DFT results

NiPdAgIn (space group Pmmm) was studied in HSE06 (remark: without LO-TO splitting), where its maximum zone-center phonon frequency (no LO-TO splitting) equals 203 1/cm.
LiOsF6 (space group P312) was studied in HSE06 (remark: doubtful: two programs disagree under PBEsol), where its E_f equals -2.25 eV/atom.
Within r²SCAN, MgAlB4 (space group Immm) is found to have an a of 3.041 Å, a unit-cell parameter b of 5.251 Å, a length of lattice vector c of 6.670 Å, a theoretical density of 2.948 g cm⁻³ and a mean nearest-neighbour distance of 1.971 Å.
FeNi2MgN (space group P4/mmm) was studied in HSE06, where its volume equals 11.4 Å3/atom.
Within rigid-ion Morse (force field), rutile germania (shear strain of +6.75% between the [001] and [110] directions) is found to have a frequency of the lowest Γ-point optical mode (negative values denote imaginary frequencies) of 190.9 1/cm.
Within PBEsol, LaRhF6 (space group R-3) is found to have a mean nearest-neighbour distance of 2.011 Å.
Within HSE06, Ga4AsBi3 (space group P-43m) is found to have a calculated energy band gap of 0.00 eV.
In the lab, unstrained MoTe2 (hexagonal, P63/mmc) shows a density of 7.7 g/cm³ (298 K). MoTe2 (space group P-6m2) (+3% biaxial strain in the (0001) plane) was studied in r2SCAN+rVV10, where its a equals 3.647 Å, its length of lattice vector c equals 7.755 Å, its theoretical density equals 6.526 g cm⁻³, its mean nearest-neighbour distance equals 2.745 Å, its minimum first-shell coordination distance d_min of Mo equals 2.745 Å and its longest Mo–neighbour distance in the first coordination sphere equals 2.745 Å.
BiGa2Al3As6 (space group P3m1) was studied in HISS, where its calculated direct gap Eg,dir equals 1.040 eV and its hole effective mass (harmonic mean over directions) equals 0.637 m_e.
SrNi (space group P6_3/mmc) (keeping the BaNi lattice) was studied in PBEsol+SOC, where its maximum atom-resolved spin moment equals 0.124 μB and its largest orbital moment magnitude on any atom equals 0.037 μB.
MgLaPt2Al2 (space group P-3m1) was studied in mBEEF, where its average DOS within approximately ±0.2 eV of the Fermi level equals 0.552 states/eV per atom.
Within PBEsol, Li6AsSb (space group P-6m2) is found to have a bulk elastic modulus of 33 GPa.
Experimentally, unstrained Ca3WO6 (P21/c) has a volume of 12.91 Å³/atom (diffraction). double perovskite tricalcium tungstate ((100) in-plane biaxial strain of +2.4%) was studied in HSEsol+SOC, where its volume equals 12.9 Å3/atom.
In2Ga2AlN5 (space group R3m) was studied in r2SCAN+D3(BJ)+SOC, where its volume equals 12.7 Å3/atom.
In experiments on NaBiS2 (alloy, Fm-3m), the band gap is 1.4 eV (nanostructure, optical absorption). Within DD-r2SCANH+SOC, NaBiS2 (sodium bismuth sulfide) (space group R-3m) is found to have a calculated direct gap Eg,dir of 1.863 eV.
CuAgGeSeTe2 (space group P2_1) was studied in r²SCAN, where its highest Gamma-point phonon wavenumber of the calculated cell equals 232.0 1/cm and its formation energy referenced to the Cmc21 phases of Ag2GeSeTe2 and Cu2GeSeTe2 equals -0.577 meV/atom.